First-principles data

Q: What does PBEsol give for hexagonal lanthanum palladium gallium germanide La$_{3}$PdGa$_{3}$Ge$_{2}$ (P-62m, no. 189)?
A: The E$_{f}$ is -0.79 eV/atom.

Task: estimate the PBEsol result for monoclinic magnesium lead sulfide MgPbS$_{2}$ (C2/m, no. 12).
Answer: lowest optical phonon frequency at Γ (imaginary shown as negative) 39.06 cm⁻¹

Task: estimate the HISS+SOC result for the (110) surface of cubic KCsSiH$_{6}$ (F-43m, no. 216) (d$_{slab}$ = 5.7 Å).
Answer: E$_{vac}$ − E$_{VBM}$ 5.11 eV

Task: estimate the G0W0+BSE result for monoclinic Te$_{3}$SeO$_{8}$ (Pm, no. 6).
Answer: median photon energy of the optical transitions 6.603 eV

Q: What does r2SCAN give for Cd substituting for Si in C40 CrSi2 (P6222) (4.17% Cd)?
A: The cell spin magnetic moment is 1.921 Bohr magnetons and the largest single-site spin moment (m$_{max}$) is 0.917 Bohr magnetons.

Q: What does r2SCAN give for orthorhombic calcium magnesium tungsten nitride Ca$_{2}$MgWN$_{4}$ (Pmn2$_{1}$, no. 31)?
A: The E$_{f}$ is -1.18 eV/atom.

Q: What does r2SCAN give for Y3Mg2Ga (C2/m)?
A: The lattice parameter along the a axis is 9.086 Å, the unit-cell parameter b is 5.243 Å, the unit-cell parameter c is 6.457 Å, the ρ is 4.157 g cm⁻³, the ⟨d$_{NN}$⟩ is 3.177 Å and the avg. distance from Mg to its 14 NNs is 3.425 Å.

Q: What does LAK give for hexagonal Mg-Pt-In compound Mg$_{3}$Pt$_{3}$In$_{2}$ (P6$_{3}$/mcm, no. 193)?
A: The near-Fermi-level density of states (DOS, window half-width ≈ 0.4 eV) is 0.330 states/eV per atom.

Q: What does PBEsol give for the (001) surface of Zr2MoGe6 (C222) (20.6 Å film)?
A: The calculated band gap is 0.00 eV.

Q: What does PBEsol give for orthorhombic Cu$_{4}$La$_{2}$GeSbP$_{2}$ (I2$_{1}$2$_{1}$2$_{1}$, no. 24)?
A: The cell volume per atom is 17.7 Å³ per atom.

Task: estimate the PBEsol result for YGe2 (Fddd).
Answer: near-Fermi-level density of states (DOS, window half-width ≈ 0.4 eV) 0.354 states/eV per atom

Q: What does HISS give for the (10-11) surface of hexagonal Gd$_{2}$O$_{2}$S (d$_{slab}$ = 8.9 Å)?
A: The calculated band gap is 1.17 eV.
As measured, bulk Gd2O2S (P-3m1) has an optical gap of 4.6 eV (roughly, at an unstated temperature).

Task: estimate the rigid-ion Morse (force field) result for MgZrO3 (Pnma).
Answer: cell volume per atom 11.6 Å³ per atom

Q: What does MACE-MPA-0 (machine-learned potential) give for monoclinic AgCsTeS$_{3}$ (P2$_{1}$/c, no. 14) (remark: without LO-TO splitting)?
A: The highest phonon wavenumber at q = 0 (without LO–TO splitting) is 352 cm⁻¹.

Task: estimate the HSE06 result for triclinic ordered In$_{0.25}$Al$_{0.75}$As (P1, no. 1).
Answer: cell volume per atom 24.2 Å³ per atom

Task: estimate the HSE06 result for Sb4SeTe5 (Imm2) (remark: doubtful: the cells may differ in a second way, such as a distortion that only some of them made, so their differences needn't come from the stated change).
Answer: near-Fermi-level density of states (DOS, window half-width ≈ 0.4 eV) 0.509 states/eV per atom

Q: What does HSE06+D3(BJ) give for a sheet of SbP (R3m) (3 layers) (remark: doubtful)?
A: The workfunction is 3.79 eV.

Task: estimate the HISS result for tetragonal Rh-In compound RhIn$_{5}$ (I4/mcm, no. 140).
Answer: near-Fermi-level density of states (DOS, window half-width ≈ 0.4 eV) 0.348 states/eV per atom

Q: What does r2SCAN give for Cu substituting for Zn (6-fold site) in SrZn5 (P6/mmm) (1 in 30)?
A: The energy of substitution is 0.18 eV.

Q: What does r2SCAN give for Bi substituting for Sn in Mg8SiSn3 (Pm-3m) (1 in 6) (remark: doubtful)?
A: The energy of substitution is 0.19 eV.

Q: What does r2SCAN+rVV10 give for iridium substituting for molybdenum (site 1 of 2) in beta′-MoO$_{3}$ (sublattice concentration 1/8)?
A: The energy of substitution is 6.67 eV.

Task: estimate the r2SCAN+rVV10 result for antimony substituting for mercury in tetragonal silver mercury aluminum sulfide AgHg$_{2}$AlS$_{4}$ (I-42m, no. 121) (sublattice concentration 1/8).
Answer: energy of substitution 1.91 eV

Q: What does LDA give for cubic FeBaO$_{3}$ (Pm-3m, no. 221)?
A: The near-Fermi-level density of states (DOS, window half-width ≈ 0.4 eV) is 0.277 states/eV per atom, the spin polarization near the Fermi level is -24.95 % and the largest single-site spin moment (m$_{max}$) is 2.789 Bohr magnetons.

Q: What does PET-OMat-S (machine-learned potential) give for tetragonal Pt-Pd-Cu compound PtPd$_{4}$Cu$_{4}$ (I4/mmm, no. 139)?
A: The bulk modulus is 163 GPa.